DFT results

Sr4N2HBr (space group R-3m, No. 166); DFT-HSE06; calculated width of the largest electronic gap close to E_F: 2.895 eV; calculated energy gap between occupied and unoccupied states: 2.895 eV
intermetallic ScInAl (space group P-6m2, No. 187), (11-20)-oriented surface, 11.6 Å film; WC (remark: doubtful: it includes the strain energy of another functional's geometry); E_surf: 1.0 J m-2
intermetallic Ta2Mo3 (space group R-3m, No. 166), neutral Ta-site vacancy, 35-atom cell; DFT-HSE06; density of states N(E) averaged over approximately E_F ± 0.4 eV: 0.515 states/eV per atom
lanthanum zirconium silicide (LaZrSi) (space group P4/nmm, No. 129); DFT-HSE06; density of states N(E) averaged over approximately E_F ± 0.4 eV: 0.866 states/eV per atom
gold gallium antimonide (Au8Ga2Sb) (space group C2/m, No. 12), (110)-oriented surface, 3.7 Å film; DFT-PBEsol; E_vac − E_F: 4.9 eV
zirconium titanium oxide (ZrTiO4) (space group P-421m, No. 113), (100)-oriented surface, 4.7 Å film; DFT-HSE06; calculated band gap: 5.3 eV; vs observed: bulk ZrTiO4 (alloy, Pbcn): band gap 3.65 eV (diffuse reflectance at room temperature)
Hg2Zn2STe3 (space group Cm), neutral Zn-on-Hg antisite (next to 2 S and 2 Te), 32-atom cell, from the pure elements; DFT-PBEsol; energy of formation: -0.6 eV
Ge5Si2C (space group Cmm2, No. 35), neutral C-site vacancy, 32-atom cell; DFT-r2SCAN; largest displacement of a host atom: 1.782 Å